Computed values

Compound  Space group  Case  Functional  Remark  Calculated band-gap energy [eV]  lab value
MnCoPd2Ni8  #2  (001)-plane biaxial strain: +0.8%  HSE06  -  0.00  -
LuCu2Si  Cmcm  +2% biaxial strain in the (100) plane, other dimensions held  TM  -  0.00  -
Cs2HgSe2  #12  (001)-plane biaxial strain: -1.2%  HSE06  -  2.48  Cs2HgSe2 (Pbam): optical gap = 3.0 eV (at an unstated temperature, by diffuse reflectance, on a powder)
C2HgN2O2  #64  at 1.5 GPa  HSE06+D3  -  5.02  C2HgN2O2 (Cmce) at ambient pressure: optical gap = 4.4 eV (optical measurement)
BiSbSe2Te  #156  at the lattice parameters of InSbSe2Te  HSE06+D3(BJ)  -  0.47  unstrained BiSbSe2Te (alloy, R-3m): band gap = 0.26 eV (5 K, onset of infrared transmittance)
Ba6SiGeO2  #121  -  PBEsol  -  0.00  -
α-tin monoselenide  -  shear strain of +3.6% between the [100] and [010] directions  rev-vdW-DF2  -  0.51  unstrained SnSe (orthorhombic, Pnma): band gap = 0.9 eV
Zr4CuIn3  #123  at the lattice parameters of Zr4AuIn3  r2SCAN  -  0.00  -
Ir3Fe3Pt  #63  -  r2SCAN  -  0.00  -
Sr2CoB2O6  #12  (001) biaxial strain, ε_∥ = +3%, ε_⊥ = 0  PBEsol  -  0.00  unstrained Sr2CoB2O6 (C2/m): band gap = 3.5 eV (powder, UV-vis diffuse reflectance)
Mg2CdSn2S5  R3m  -  evGW0@r²SCAN  -  0.89  -
Au5Sn  R32  +3% biaxial strain in the (0001) plane  HSE06  -  0.00  unstrained Au5Sn (R32): band gap = 0 eV (a metal, no gap)
Ge6Se5Te  #12  at 2 GPa  LAK  -  0.00  -
C6H4BCl3N2Se  #12  at 1.5 GPa  HSE06+D3(BJ)  -  2.25  -
Ge4STe3  #160  -  PBEsol  doubtful: the gap is so narrow that the bands may be crossed or inverted  0.04  -
cobalt distannide  #140  ε_[001] = -2.25%, uniaxial  r2SCAN  -  0.00  -